Calculated properties

DFT-PBEsol run on intermetallic MnFe2PdNi2 (space group Cm, monoclinic), +1.2% biaxial strain in the (001) plane finished: net moment = 1.71 μB per atom
DFT-PBEsol run on delafossite AgInO2 finished: volume = 14.6 Å³ per atom [lab value: volume = 14.63 Å³/atom (diffraction)]